DFT results

r²SCAN run on Sr2TaNb4O9 [P4/mmm] finished: net magnetization = 0.00 Bohr magnetons per atom
HSE run on trigonal Zn2CaAs2 [P-3m1] finished: net magnetization = 0.00 Bohr magnetons per atom
r2SCAN+rVV10 run on monoclinic ZnCd2S3 [Cc] finished: net magnetization = 0.00 Bohr magnetons per atom
r²SCAN run on tetragonal CdK2GeS4 [I-42m] finished: net magnetization = 0.00 Bohr magnetons per atom
r²SCAN run on tetragonal SnIr3La6 [I4/mcm] finished: net magnetization = 0.00 Bohr magnetons per atom
GGA-PBEsol run on monoclinic ZnSc4 [C2/m] finished: net magnetization = 0.00 Bohr magnetons per atom
r2SCAN+U run on rhombohedral Fe3K4F12 [R-3m] (remark: the magnetic order is undecided) finished: net magnetization = 0.32 Bohr magnetons per atom; vs observed: net moment 0.285 μB/atom (at 10 K, by magnetisation and neutron diffraction, on a powder)
r²SCAN run on Ti6Ga2C [P4/mmm] finished: net magnetization = 0.00 Bohr magnetons per atom